the (221) BeCoMn₂ surface (space group P4₂/mnm, No. 136) was studied in DFT-r2SCAN, where its work function equals 4.60 eV. Within DFT-r2SCAN, FeHfSi₃ (space group P6₃/mmc, No. 194) (remark: the magnetic order is undecided) is found to have a largest atomic moment of 0.47 μB, a magnetisation of 0.07 T and a size of the spin polarisation at Fermi level of 8 %. VFe (space group Fd-3m) was studied in OFR2, where its largest atomic moment equals 1.84 μB, its magnetisation equals 0.50 T, its size of the spin polarisation at Fermi level equals 27 % and its lead of parallel spins over the best other order equals 52 meV per magnetic atom. Experiment gives VFe (Pm-3m) an ordered moment of 0.9 μB (for Fe, ordered alloy, sublattice average, slight atomic disorder, neutron diffraction). Experiment gives VFe (Pm-3m) a saturation moment per atom of 0.41 μB (saturation magnetisation). WMg₃O₆ (space group R-3, No. 148) (NM calculation) was studied in DFT-r2SCAN, where its bulk modulus equals 149 GPa. Within SCAN, Cs9(CN)2I7 (space group C2/m) is found to have a net moment of 0.00 μB/atom. Within DFT-r2SCAN, VSnBaN₃ (space group P2₁/c, No. 14) is found to have a volume of 17.6 Å³/atom. CsMgB₃F₁₂ (space group R-3c, No. 167) was studied in G0W0@r2SCAN, before the exciton, where its computed band gap by G0W0, before the exciton equals 13.51 eV. Within r2SCAN+rVV10, HgAuSr₂ (space group Fm-3m, No. 225) is found to have a shear modulus of 17 GPa and a Young's modulus of 45 GPa. Within r2SCAN+rVV10, VCu₃S₃ (space group Cmm2, No. 35) is found to have an energy of formation of -0.55 eV/atom. ZnBaSbTe₄ (space group P2₁/c, No. 14) was studied in DFT-r2SCAN, where its net moment equals 0.00 μB/atom. W6B (space group Cmcm) was studied in DFT-r2SCAN, where its energy of formation equals -0.10 eV/atom. Ga₄RhCo₂ (space group I4/mmm, No. 139) was studied in DFT-r2SCAN, where its bulk modulus equals 154 GPa. Within DFT-r2SCAN, TiSi₂ (space group I4/mmm, No. 139) is found to have a net moment of 0.00 μB/atom. Within HSE06+D3, V₂TiS₇ (space group P-1, No. 2) is found to have a computed least direct gap of 0.80 eV and a density of 3.60 g/cm³. Ni2Pd4Cu3 (space group I4/mmm) (double counting: fixed, bands: pbesol, kelvin: 600) was studied in PBEsol+DMFT at 600 K with a fixed double counting, where its magnetic ions' share of the states at the poorer edge of the gap by DMFT, taken as 0 if there is no gap or a wide band sets it equals 0.00 %. Pd₂VTiSi₂ (space group P2₁/m, No. 11) was studied in DFT-r2SCAN, where its shear modulus equals 88 GPa and its Young's modulus equals 226 GPa. Within DFT-r2SCAN, the (011) Ba₂Sb₂Te₅ surface (space group P2₁, No. 4) is found to have a surface energy of 0.29 J/m2. Within r2SCAN+U, MnLaBaF₇ (space group Pc, No. 7) is found to have a density of 5.28 g/cm³ and an energy above competing phases of 33 meV/atom. KAsTeO6 (space group P312) was studied in DFT-HSE06, where its bulk modulus in HSE06 equals 66 GPa, its shear modulus in HSE06 equals 34 GPa and its Young's modulus in HSE06 equals 87 GPa. Within r2SCAN+rVV10, MnHoPS (space group P3m1, No. 156) is found to have a density of 5.44 g/cm³ and an energy above competing phases of 68 meV/atom. NiAcO₂ (space group P4/mmm, No. 123) was studied in DFT-r2SCAN, where its largest atomic moment equals 0.98 μB, its magnetisation equals 0.00 T, its size of the spin polarisation at Fermi level equals 0.00 % and its lead of parallel spins over the best other order equals -79 meV per magnetic atom. VTiO₄ (space group Cm, No. 8) was studied in DFT-HSE06, where its volume equals 11.2 Å³/atom. Within r2SCAN+rVV10, the (011) BiPbBa₃Cs surface (space group Pmc2₁, No. 26) (remark: may be polar) is found to have a surface energy of 0.50 J/m2. GaO (space group Pnma) was studied in r2SCAN+rVV10, where its energy of formation equals -1.73 eV/atom.